formula  symmetry  theory  formation enthalpy [eV per atom]  observed
Ta3AlC2  R3m  r2SCAN  -0.64  -
Ge3Te2S6  Cccm  r2SCAN+rVV10  -0.25  -
triclinic Sb8Se3S9  #2  HSE06+D3  -0.29  -
cubic KBa3Hg2Sb2O12  #224  r2SCAN+rVV10  -1.73  -
tetragonal MnMoO4  #88  r2SCAN+U  -2.03  MnMoO4 (C2/m): formation enthalpy = -1190 kJ/mol, or -2.06 eV/atom (298 K, thermochemical tables)
orthorhombic Ba3Bi4O12  #25  r2SCAN  -1.73  -
In4As3Te  I-42m  r2SCAN+rVV10  -0.27  -
tetragonal Be7SiN6  #115  r2SCAN  -1.19  -